First-principles data

tetragonal ZrNb5C6 [No. 123] by PBEsol → average volume per atom 11.3 Å³/atom
rhombohedral Sr3Sc4O9 [No. 146] by PBEsol → lowest q = 0 optical phonon frequency ν_opt (minus sign if imaginary) 52.93 cm^-1, ⟨ε∞⟩ 4.392, polarization-averaged long-wavelength refractive index 2.096, signed birefringence (nε − nω) 0.051
W [Pm-3n] by MACE-MPA-0 (machine-learned potential) (remark: without LO-TO splitting) → highest Γ-point phonon frequency 186 cm^-1
tetragonal Li2GaBS4 [No. 82] by rSCAN (remark: doubtful: it includes the strain energy of another functional's geometry) → formation energy per atom -1.05 eV/atom
monoclinic lead metaniobate [No. 12] by HSEsol → average volume per atom 14.5 Å³/atom; vs lab value: PbNb2O6 (R3m): volume 13.62 Å³/atom (diffraction)
tetragonal tin tetrafluoride [No. 109] by r2SCAN → average volume per atom 13.4 Å³/atom; vs lab value: SnF4 (I4/mmm): volume 13.01 Å³/atom (diffraction)
Zr2RuIn [P4/mmm], at 16 GPa by HSE06 → lowest q = 0 optical phonon frequency ν_opt (minus sign if imaginary) 93.30 cm^-1
monoclinic Sn2Ge2S3Se [No. 8], +1% (001) biaxial strain by r2SCAN (remark: doubtful: it relaxed to a cell whose proportions differ from the given one's by over 8%) → theoretical bandgap 0.29 eV
MgCdZn3Se5 [Imm2] by r2SCAN → conduction-band effective mass 0.14 m₀
orthorhombic Sn2Si2CGe3 [No. 38] by HSE06 → bulk modulus B0 78 GPa
rhombohedral zirconium(IV) sulfide [No. 166], -1% (0001) biaxial strain by PET-OMAD-S+D3(BJ) (machine-learned potential) → strain energy 2.077 meV/atom, average in-plane stress (σxx + σyy)/2 (tensile > 0) -1.669 GPa
orthorhombic Zr5In [No. 65] by PBEsol (remark: doubtful: the average over energy may be far from the value at the Fermi level itself, and can even change the other way) → near-Fermi-level density of states (DOS, window half-width ≈ 0.2 eV) 1.139 states/eV per atom
cubic SrCu2 [No. 227] by optPBE-vdW → average volume per atom 20.2 Å³/atom
monoclinic CdHg2In3Sb3S3 [No. 8] by PBEsol → shear modulus (VRH average) 16.82 GPa, Young's modulus (Voigt–Reuss–Hill average) 44.88 GPa, highest Γ-point phonon frequency of the simulation cell 282.1 cm^-1, E_mix (ref. CdInSbS and HgInSbS, both R3m) -0.899 meV/atom, Poisson's ratio (Voigt–Reuss–Hill average) 0.334, polycrystalline P-wave velocity 3.337 km/s
Mg6PtAg [I4/mmm] by HSE06 → near-Fermi-level density of states (DOS, window half-width ≈ 0.2 eV) 0.245 states/eV per atom
monoclinic Mg2CdC3N6 [No. 12] by PBEsol → conduction-band effective mass 1.05 m₀